First-principles data

- Mo7La16TeO48 [Cm, monoclinic]: HSE06 magnetic moment 0.0 μB per atom
- tetragonal spinel Mn3O4, double counting: following, kelvin: 600: r2SCAN+DMFT at 600 K magnetic ions' share of the states at the poorer edge of the gap by DMFT, taken as 0 if there is no gap or a wide band sets it 72 %
- NpTaO4 [C2/c]: r2SCAN mean surface energy of the equilibrium shape 0.995 J/m², share of the equilibrium shape on its main form of face 24 %, flatness of the equilibrium shape 1.27, elongation of the equilibrium shape 1.17, sphericity of the equilibrium shape 0.92, formation energy of a 5 nm particle -3.255 eV per atom
- Ge2TeSe [R-3m, rhombohedral]: r2SCAN+rVV10 density 6.05 g/cm³, energy above competing phases 75 meV/atom, cohesive energy 3.40 eV/atom
- Sn4CrCa23O32 [P2/m, monoclinic]: r2SCANh volume 14 Å³ per atom
- LiCs2SbBr6 [Fm-3m, cubic]: r2SCAN+rVV10 density 4.37 g/cm³, energy above competing phases 8 meV/atom, cohesive energy 2.96 eV/atom
- (11-20) Sn3GaZr5 surface [P6_3/mcm, hexagonal]: r2SCAN work function 4.0 eV
- Ga4Fe3V9 [Pm, monoclinic], dilute Pt solute: r2SCAN heat of solution of Pt -1.50 eV, heat of solution of Pt at saturation 0.31 eV, change of volume by one atom of Pt 3.5 Å³
- RhAlNa2O4 [C2/m, monoclinic]: r2SCAN electronic permittivity by r2SCAN 4.07
- GaY3O6 [Cmc2_1, orthorhombic]: HSE06 formation energy -3.3 eV per atom
- HgAg2GeSeS3 [Cm, monoclinic]: HSE06 calculated band gap 1.1 eV
- antifluorite Mg2Ge [Fm-3m]: r2SCAN, from the elastic constants longitudinal sound speed of a polycrystal 6.25 km/s, shear sound speed of a polycrystal 3.99 km/s, Debye temperature from the elastic constants 469 K; vs experiment: Debye temperature = 488 K
- Al2MgSiN4 [Pmn2_1, orthorhombic]: r2SCAN shear modulus 123 GPa, Young's modulus 306 GPa
- Al4SiC4 [Pnma]: HSE06 calculated band gap 2.0 eV; vs experiment: Al4SiC4 (hexagonal wurtzite-type Al4SiC4, P63mc): band gap = 2.5 eV (phase modulated spectroscopic ellipsometry)
- Ir5Co4 [Immm, orthorhombic]: r2SCAN elongation of the equilibrium shape 1.09, flatness of the equilibrium shape 1, mean surface energy of the equilibrium shape 2.261 J/m², formation energy of a 5 nm particle 0.311 eV per atom, sphericity of the equilibrium shape 0.91
- (101) In7BiAg16B8S32 surface [I-4, tetragonal]: r2SCAN surface energy 0.4 J/m²
- TiHfN2 [R-3m, rhombohedral], gallium at an interstitial site: r2SCAN change of the cell's net moment with one Ga atom added 0.00 μB
- Pt2PdSi [Pnma]: r2SCAN shear modulus 43 GPa, Young's modulus 120 GPa
- Li2CdSn [Fm-3m]: r2SCAN+rVV10 shear modulus 18 GPa, Young's modulus 48 GPa
- Ag16Al15SbSe8S24 [P1], (1-10) surface: r2SCAN surface energy 0.5 J/m²
- NaP [P2_12_12_1, orthorhombic]: r2SCAN calculated band gap 1.2 eV
- Ti2Ni3Zn [P63/mmc], (11-23) surface: r2SCAN surface energy 2.1 J/m²
- Sn5Ba3 [Cmcm, orthorhombic]: r2SCAN formation energy -0.7 eV per atom
- CuMnAs [Pnma, orthorhombic], pH: 7: a Pourbaix diagram (r2SCAN, with tabulated energies of ions and oxides) driving force to decompose in water at pH 7 and 0 V 0.46 eV per atom, share of its atoms other than O and H that dissolve or leave as gas at pH 7 and 0 V 33 %, volume of the solids with oxygen that it turns into at pH 7 and 0 V, over its own 0.0